First-principles data

Calculations on Na3P7 (trisodium heptaphosphide) (space group R3c) with DD-r2SCANH yield a calculated bandgap of 2.97 eV.
With r²SCAN, we obtain for BaLaMn2O6 (space group R32) a cell volume per atom of 11.9 Å^3/atom.
With r²SCAN, we obtain for BeFe2O4 (beryllium ferrite) (space group Pnma) a ΔE_f of -2.00 eV per atom.
Calculations on Zr2PbN (space group P6_3/mmc) with r²SCAN yield a ρ of 9.35 g/cm³, an energy relative to the most stable decomposition products of 36 meV per atom, an E_coh of 5.85 eV per atom and a density of states at the Fermi level of 0.45 per eV per atom.
Calculations on RbPrTe4 (space group P4/nbm) with r²SCAN (remark: 4f levels left out) yield a calculated bandgap of 0.50 eV.
With r²SCAN, we obtain for Ni7Be6P2 (space group R-3m) a net magnetic moment μ of 0.00 μB/atom.
With LDA, we obtain for ZrCoAs (space group Pnma) a net magnetic moment μ of 0.00 μB/atom.
Calculations on BaRhSn (space group P4/nmm) with r²SCAN yield a cell volume per atom of 29.1 Å^3/atom.
With r²SCAN, we obtain for Li2Fe3Ni9BP6 (space group P-6) a calculated bandgap of 0.00 eV.
With DFT (HSE06), we obtain for VO (space group Pmmn) (start: HSE06) a HSE06 starting-point band gap for G0W0 of 3.17 eV.
With r²SCAN, we obtain for BaMnNiP2 (space group P4/nmm) a cell volume per atom of 19.8 Å^3/atom.
With r²SCAN, we obtain for Na2ZnH4 (space group P2_1/m) a modulus of rigidity of 9 GPa and an elastic modulus of 23 GPa.
With r2SCAN+U, we obtain for LiVO2F2 (space group P2/c) a net magnetic moment μ of 0.00 μB/atom.
With r2SCAN+U+rVV10, we obtain for LiMnO2 (lithium manganese(III) oxide) (space group Cmc2_1) an energy relative to the most stable decomposition products of 50 meV per atom.
Calculations on CoBO3 (space group R-3c) with r²SCAN yield a ρ of 5.01 g/cm³, an energy relative to the most stable decomposition products of 42 meV per atom and an E_coh of 5.78 eV per atom.
With r2SCAN+U, we obtain for Be2Fe(PO4)2 (space group P-3) a cell volume per atom of 10.2 Å^3/atom.
Calculations on Cu3Au-type Ni3Pt with GGA-PBEsol yield an electrical resistivity due to phonon scattering at 300 K along the least resistive direction of 3.70 μΩ-cm, an average transport spin polarization P (phonon scattering only) of 67 %, a magnitude of the mean phonon-limited current spin polarization of 67 % and a maximum spin polarization of the phonon-limited current over all directions of 67 %.
Calculations on MnTi3N4 (space group I4/mmm) with r²SCAN yield a cell volume per atom of 9.5 Å^3/atom.
With GGA-PBE, we obtain for Na2Nb3Se6 (space group P-62m) a ρ of 5.33 g/cm³, an E_coh of 4.54 eV per atom and a density of states at the Fermi level of 0.39 per eV per atom.
With r²SCAN, we obtain for Mn3Pd4Pb (space group P4/mmm) a cell volume per atom of 16.0 Å^3/atom.
Calculations on K3As7 (space group P2_1/m) with HSE yield a calculated smallest direct band-gap energy E_g,dir of 1.88 eV.
Calculations on Pu3Pb (space group Pm-3m) with r²SCAN yield a ρ of 13.97 g/cm³, an energy relative to the most stable decomposition products of -169 meV per atom, an E_coh of 3.60 eV per atom and a density of states at the Fermi level of 2.31 per eV per atom.
Calculations on Li2SnTe2 (space group P-3m1) with HSE yield a calculated bandgap of 1.15 eV.
With HSE, we obtain for LiLa2NbO6 (space group P21/c) a cell volume per atom of 12.9 Å^3/atom.
Calculations on PdIn2S4 (space group I4/m) with r2SCAN+rVV10 yield a cell volume per atom of 22.8 Å^3/atom.
With r2SCAN+rVV10, we obtain for ThSbTe (space group P4/nmm) a ΔE_f of -1.23 eV per atom.
Calculations on Li3ScCu2Ge2 (space group I-42d) with GGA-PBE yield a cell volume per atom of 14.1 Å^3/atom.
With GGA-PBE, we obtain for NaFe(SeO4)2 (space group C2/m) a site magnetic moment (max.) of 3.75 μB, a saturation magnetic polarisation J_s of 0.00 T and an energetic preference for ferromagnetism over the lowest-lying alternative ordering of -26 meV per magnetic atom.
With r2SCAN+D3, we obtain for TaS2 (tantalum(IV) sulfide) (space group R-3m) a cell volume per atom of 19.5 Å^3/atom. Experimentally, TaS2 (Fmm2) has a volume of 35.06 Å³/atom (diffraction).
Calculations on TaFeP (space group Pnma) with LDA yield a net magnetic moment μ of 0.00 μB/atom.
Calculations on OH2Br2Cl (space group P1) with optB86b-vdW yield a ΔE_f of -0.53 eV per atom.
Calculations on Ba2EuSbO6 (space group Fm-3m) with GGA-PBEsol yield a Hubbard-I promotion energy of an f electron into empty conduction states of 8.2 eV.